Computed values

Crystal; Symmetry; Theory; Result; measured
Ca2ZnGe2O7; P-421m; DFT (r2SCAN); net magnetic moment μ 0.0 Bohr magnetons per atom; -
monoclinic Mg₂Ca₂P₃; C2/m; a fit to the RPA's screening (on r2SCAN's bands); screening parameter μ 1.21 Å⁻¹; -
monoclinic La₂N₂S; C2/c; DFT (r2SCAN); "calculated lowest direct bandgap 0.95 eV; calculated band gap in the presence of spin-orbit coupling 0.81 eV"; -
tetragonal In₂Ba₃O₆; I4/mmm; evGW0; calculated band gap 2.6 eV; band gap 2.8 eV (tetragonal, powder)